Q: What does MACE-MPA-0+D3(BJ) (machine-learned potential) give for MoSSe (P3̄m1, #164)?
A: The lowest optical phonon at the zone centre (negative if imaginary) is 20.12 cm⁻¹.

Task: estimate the DFT-PBE result for CaZn₃O₄ (R3m, #160) (-3.6% uniaxial strain along [11-20]).
Answer: electron effective mass 0.26 electron masses

Task: estimate the DFT-PBEsol result for Al₂AsN (F4̄3m, #216).
Answer: density of states within about 0.4 eV of the Fermi level 0.155 states/eV per atom

When unstrained NaOH (P21/m) is measured, the volume is 10.98 Å³/atom (diffraction).
Q: What does DFT-PBEsol give for α-NaOH (Cmcm, #63) (+3% biaxial strain in the (001) plane)?
A: The volume is 11 Å³ per atom.

Q: What does DFT-PBEsol give for chalcopyrite CuGaSe2 (I-42d) (-0.8% biaxial strain in the (001) plane)?
A: The energy relative to the unstrained cell is 0.769 meV/atom and the mean in-plane stress, positive in tension is -0.683 GPa.

Task: estimate the DFT-PBEsol result for Ca₆As₂Cl₃Br₃ (Pmmm, #47) (-3% biaxial strain in the (001) plane).
Answer: volume 26 Å³ per atom

Q: What does MACE-MPA-0 (machine-learned potential) give for Pb₂ZrSiO₆ (P4mm, #99)?
A: The lowest optical phonon at the zone centre (negative if imaginary) is -420.4 cm⁻¹.

Task: estimate the HSEsol result for Ba2AlNbO6 (P4/mmm) (at 7.5 GPa).
Answer: computed smallest direct gap 1.891 eV

Q: What does PBE+U give for Li2Ni3AlO6 (C2)?
A: The volume is 9 Å³ per atom.

Q: What does HSE06@PBE give for CdSnO₂ (Cmc2₁, #36)?
A: The computed band gap is 0.9 eV.

Task: estimate the LAK result for WTcO₆ (P4/mmm, #123) (on the lattice of ReTcO6).
Answer: computed band gap 0.0 eV

Task: estimate the PET-OMAD-S (machine-learned potential) result for Hf₄CN₃ (Cmmm, #65) (+3% biaxial strain in the (100) plane).
Answer: volume 12 Å³ per atom